DFT results

BN in P63/mmc, +1% biaxial strain in (0001), no Poisson relaxation by DFT-LDA => E(ε) − E(0) 5.485 meV/atom, half-trace of the in-plane stress tensor (compression negative) 10.97 GPa
ScAlN2 in P4/mmm by GW (G0W0@PBEsol) => computed E_g (direct) 1.771 eV
K4PtNiH4 in P4/mmm by GGA-PBEsol => unit-cell parameter a 4.025 Å, c lattice constant 11.98 Å, ρ 3.543 g/cc, average nearest-neighbour interatomic distance 2.075 Å
TaWAs2Cl2 in P-6m2, at 8 GPa by PBE+D3(BJ) => average volume per atom 16.6 A^3/atom
Pd5NiTe6 in P-3m1, uniaxially strained by -0.75% along [0001] by PET-OMat-S (machine-learned potential) => average volume per atom 21.4 A^3/atom
InGa5P5As in P3m1, uniaxially strained by -1% along [0001] by GGA-PBE (remark: doubtful) => ε_∞ (isotropic average) 11.39
Ba3MgNb2O9 in P-3m1, -3.6% uniaxial strain along [0001], other dimensions held by r²SCAN => m_e* 0.74 mₑ
K2HfMoS6 in P4/mmm, at 6 GPa by r²SCAN => average volume per atom 21.6 A^3/atom
siderite (FeCO3) in R-3c, +3% uniaxial strain along [1-100], other dimensions held by r²SCAN => net spin moment 0.80 Bohr magnetons per atom
HfTiNb2C2N2 in P3m1, uniaxially strained by -1% along [11-20] by CHGNet 0.3.0 (machine-learned potential) => average volume per atom 11.1 A^3/atom
Zn in P6/mmm by PET-OMat-S (machine-learned potential) => average volume per atom 15.4 A^3/atom [expt.: Zn (P63/mmc): volume 15.21 Å³/atom (diffraction)]
SnSiCO6 in P2 by HSE06@PBE => computed E_g (direct) 4.407 eV
CrN in P63/mmc, in the WN lattice by GGA-PBEsol => net spin moment 0.24 Bohr magnetons per atom
GaAlAsSb in R3m by r2SCAN+rVV10 => bulk modulus K 65 GPa
Hf2ZrSSe5 in P3m1, +1.6% biaxial strain in the (0001) plane by vdW-DF-C09 => E(ε) − E(0) 5.682 meV/atom, half-trace of the in-plane stress tensor (compression negative) 2.248 GPa
Sr2HfTaO6 in P4/mmm by SevenNet-0 (machine-learned potential) => lowest optical phonon frequency at Γ (imaginary shown as negative) 54.31 1/cm